Simulation summary

HfNI [R-3m], sheet, 2 layers by PBE+D3(BJ) → mean nearest-neighbor separation 2.443 Å, geometric thickness (center to center of the outermost atoms) 17.34 Å, average spacing between adjacent layers 10.41 Å
BeFeNiSi, thin film exposing the (110) face, slab thickness of about 8 Å by WC (remark: doubtful: a missing or small moment may come from starting with too little spin, or none) → mean density of states in a window of roughly ±0.2 eV centred on E_F 0.687 states/eV per atom
B1 BaS(110) slab, 13.7 Å thin film by PBE0@PBE → electron affinity χ 1.35 eV; vs experiment: BaS (cubic, Fm-3m): electron affinity 0.84 eV (800 K)
ordered Ge₀.₅Si₀.₅O₂ [Cmmm], Va_{Ge}×, calculated in a cell of 24 atoms by r2SCAN → average nearest-neighbor outward relaxation at the defect site 0.077 Å, maximum host-atom displacement 0.114 Å
GaSb(100) slab [I-4m2], 13.9 Å thin film by RPBE+D3 → computed band gap 0.00 eV; vs experiment: bulk GaSb (zincblende, F-43m): band gap 0.81 eV (4 K)
In₃P₂As [I-4m2] by GFN1-xTB (tight binding) → G_VRH 20.71 GPa, isotropic Young's modulus in the Voigt–Reuss–Hill (VRH) scheme 55.96 GPa, elastic stiffness coefficient c11 95.44 GPa, elastic stiffness coefficient c12 39.17 GPa, elastic stiffness coefficient c13 52.99 GPa, elastic stiffness coefficient c33 82.20 GPa
rutile-type SiO₂ by PBEsol (remark: doubtful: it includes the strain energy of another functional's geometry) → enthalpy of formation -2.80 eV per atom; vs experiment: formation enthalpy -874.4 kJ/mol (stishovite, 298 K)
2H-CuInO₂(11-20) slab, 6.7 Å thin film by LDA+U → ionization potential (IP) 5.34 eV
FeSi-type PtGa(001) slab, 7.5 Å thin film by r2SCAN → WF 4.71 eV
Sc₂AlN₃(001) slab [Immm], 9.2 Å thin film by SevenNet-l3i5 (machine-learned potential) → specific surface energy 2.07 J/m2
CoC2N2S2 [C2/m], sheet, 1 layer by LDA → maximum spin magnetic moment on a single atom 0.800 Bohr magnetons
InGa₂AlO₆ [R3] by SevenNet-l3i5 (machine-learned potential) → incompressibility 187 GPa
Sc₃TiN₄ [Pm-3m] by vdW-DF-cx (remark: doubtful) → mean density of states in a window of roughly ±0.4 eV centred on E_F 0.170 states/eV per atom
Ga6Al2In4As3Sb9 [Cm] by r2SCAN → crystallographic density D_x 5.319 g cm⁻³, mean nearest-neighbor separation 2.609 Å, cell parameter a 7.546 Å, cell parameter along the b axis 13.07 Å, lattice parameter c 14.48 Å, conventional-cell β 100.0 °
Al3GaBAs5 [R3m] by PBE → average volume per atom 22.0 Å3/atom
AgGaSbCl(11-20) slab [R3m], 6.5 Å thin film by LDA → electron affinity χ 4.48 eV